Simulation summary

AuAg3In2 in P-6m2, hexagonal, same cell size and shape as AuCu3In2 by DFT (PBEsol) → density of states N(E) averaged over approximately EF ± 0.2 eV 0.180 states/eV per atom
Fe9PtPdNi in Amm2, -3% biaxial strain in the (100) plane by EAM (force field) → average volume per atom 11.9 A^3/atom
Zn2SSe in P3m1, -2.25% uniaxial strain along [0001], other dimensions held by DFT (PBE) → E_strained − E_unstrained 5.229 meV per atom, σ (uniaxial, tension positive) -2.921 GPa
Li3Ag3Sn2 in Pmm2 by DFT (PBE) → B0 52 GPa
Ni8GeSi7 in Cm, monoclinic by MACE-MPA-0 (machine-learned potential) → average volume per atom 12.3 A^3/atom
SiC3 in P-4m2, tetragonal, +4.5% (001) biaxial strain, out-of-plane dimension fixed by DFT (PBEsol) (remark: without LO-TO splitting) → highest Γ-point phonon frequency 980 cm⁻¹
KNbO2S in P4mm, +4.5% biaxial strain in the (001) plane by MACE-MPA-0 (machine-learned potential) → E_strained − E_unstrained 43.88 meV per atom, mean in-plane stress σ∥ (positive = tensile) 7.845 GPa
MgSc2Al in Fm-3m by MACE-MPA-0 (machine-learned potential) (remark: without LO-TO splitting) → highest Γ-point phonon frequency 262 cm⁻¹
ScVAs3I3 in Pm, monoclinic, +2.4% (001) biaxial strain, out-of-plane dimension fixed by PBE+D3(BJ) → average distance from each atom to its closest neighbor 2.638 Å, distance from vanadium to the closest atom in its first coordination shell 2.597 Å, longest V–neighbour distance in the first coordination sphere 3.066 Å
Ru4Ir in Cm, monoclinic, +3% axial strain in the [010] direction by DFT (PBEsol) → average volume per atom 13.7 A^3/atom
ZrReS2Se2 in P-6m2 by rev-vdW-DF2 → D_calc 6.498 g cm⁻³, average distance from each atom to its closest neighbor 2.551 Å, lattice parameter along the a axis 3.451 Å, c 12.38 Å, average nearest-neighbor distance at the 6-coordinate Zr site 2.660 Å
TiMoS4 in P-6m2, hexagonal, -1.5% axial strain in the [1-100] direction by optB88-vdW (remark: doubtful) → density of states N(E) averaged over approximately EF ± 0.2 eV 0.167 states/eV per atom
TiRuPt2Si8 in P2/m, at 4 GPa by DFT (PBEsol) → calculated energy band gap 0.00 eV
InGaSb2 in P3m1 by PW91 → average volume per atom 33.0 A^3/atom
Tl2SnCl6 in Fm-3m, cubic, same cell size and shape as K2SnCl6 by PBE0@PBE → calculated energy band gap 4.40 eV
Ge2SbAlTe5 in P3m1, trigonal, -2% equibiaxial strain in (0001) by rev-vdW-DF2 → E_strained − E_unstrained 6.326 meV per atom, mean in-plane stress σ∥ (positive = tensile) -1.831 GPa
GeSSe, nanosheet, in-plane uniaxial ε = +2.4%, ⊥ shortest lattice translation by PW91 → calculated energy band gap 0.00 eV
GaAl3PSbAs2 in Amm2, orthorhombic by MS2 → calculated direct band gap 0.965 eV
AlGa2N3 in Cmc21 by WC → average volume per atom 11.2 A^3/atom
Fe2Ni3 in R-3m, rhombohedral, +1.5% equibiaxial strain in (0001) by EAM (force field) → E_strained − E_unstrained 4.662 meV per atom, mean in-plane stress σ∥ (positive = tensile) 4.267 GPa
HfSi5Ge6 in P3m1, trigonal by r2SCAN meta-GGA → calculated energy band gap 0.27 eV
SnV2CGe2 in I-4m2, on the lattice of SnSi2CGe2 by r2SCAN meta-GGA → density of states N(E) averaged over approximately EF ± 0.2 eV 0.759 states/eV per atom
LiAg2Cl6 in P321, trigonal by DFT (PBEsol) → D_calc 3.779 g cm⁻³, average distance from each atom to its closest neighbor 2.418 Å, lattice parameter along the a axis 6.256 Å, c 5.644 Å, first-shell ⟨d⟩ at the Cl site 2.435 Å
Ca2Cu in Pnma, orthorhombic, +1.2% axial strain in the [100] direction by DFT (PBE) → calculated energy band gap 0.00 eV
Li2TaSbO6 in R3, rhombohedral by DFT-LDA → mh* (harmonic average over directions) 1.868 m₀, isotropic shear modulus μ (Hill approximation) 107.8 GPa, aggregate Young's modulus Y (VRH) 261.1 GPa, C11 271.1 GPa, C12 53.96 GPa
SrTiO3 in P6_3/mmc, hexagonal by MACE-MPA-0+D3(BJ) (machine-learned potential) → average volume per atom 12.4 A^3/atom [experiment: SrTiO3 (Pm-3m): volume = 11.91 Å³/atom (diffraction)]
HfTi4C2N3 in R3m, rhombohedral, -0.5% equibiaxial strain in (0001) by r2SCAN meta-GGA → calculated energy band gap 0.00 eV
otavite (CdCO3), -0.75% equibiaxial strain in (10-10) by PET-OMAD-S (machine-learned potential) → average volume per atom 11.3 A^3/atom [experiment: unstrained CdCO3 (R-3c): volume = 11.39 Å³/atom (diffraction)]
SrNaInHg in P4/nmm by PW91 → density of states N(E) averaged over approximately EF ± 0.2 eV 0.637 states/eV per atom
Ti3Mo3C4Si2 in P3m1, on the lattice of Ti3Ta3C4Si2 by AM05 → density of states N(E) averaged over approximately EF ± 0.4 eV 0.520 states/eV per atom
InGaAlN3 in Cm, monoclinic, +2.4% axial strain in the [100] direction by DFT (PBE) → lattice parameter along the a axis 12.53 Å, lattice parameter b 3.274 Å, c 7.747 Å, D_calc 5.488 g cm⁻³, average distance from each atom to its closest neighbor 1.971 Å, distance from aluminum to the closest atom in its first coordination shell 1.908 Å
Hf2Si2SeS in P4mm by MACE-MPA-0 (machine-learned potential) → ΔHf -1.07 eV per atom